crystal  symmetry  case  method  remark  result  observed
SnGe2Se3  P3m1  (11-20) surface, 8.0 Å film  DFT (PBEsol)  -  ionization energy 4.77 eV  -
wulfenite (PbMoO4)  I41/a  (001) surface, 12.0 Å film  WC  -  electron affinity 4.39 eV  -
Ga3AlP4  P-4m2, No. 115  C atom occupying a P lattice site (C_P) (next to 4 Ga), 1 in 16  r2SCAN+D3(BJ)  -  substitution energy 3.01 eV  -
hafnium zirconate  Pc, No. 7  -  DFT-LDA  doubtful: it includes the strain energy of another functional's geometry  formation energy -3.89 eV/atom  -
Ga2AlP3  P3m1  (11-20) surface, 5.8 Å film  PET-MAD-S 1.6 (machine-learned potential)  -  surface energy 0.98 J/m2  -
InGaBiI  P6_3mc, No. 186  (10-10) surface, 8.8 Å film  DFT (PBE)  -  surface energy 0.14 J/m2  -
Nb2WMoSe8  Pmm2, No. 25  neutral Nb vacancy defect (Vac_Nb) (site 2 of 2), 24-atom cell  r2SCAN+rVV10  -  density of states within about 0.4 eV of the Fermi level 0.261 states/eV per atom  -
silicon(IV) oxide  I-4, No. 82  -  PBE+D3  -  computed smallest direct gap 6.139 eV  SiO2 (P42/mnm): optical gap = 8.75 eV (single crystal, 290 K, optical absorption threshold)
HfZr7C2N6  Pm, No. 6  -  DFT (PBEsol)  -  density of states within about 0.4 eV of the Fermi level 0.281 states/eV per atom; energy of mixing from Hf4CN3 and Zr4CN3 in the R-3m structure 1.689 meV/atom  -
diiron arsenide  P4/nmm, No. 129  (001) surface, 11.6 Å film  r2SCAN meta-GGA  doubtful  work function 4.26 eV  -
C54-titanium disilicide  -  As atom occupying a Si lattice site (As_Si), under +2.4% of biaxial strain in the (001) plane, 1 in 24  SevenNet-l3i5 (machine-learned potential)  -  substitution energy -0.05 eV  -
Hf8B3NO4  R-3m  -  MACE-MPA-0 (machine-learned potential)  -  elastic Debye temperature 367.8 K  -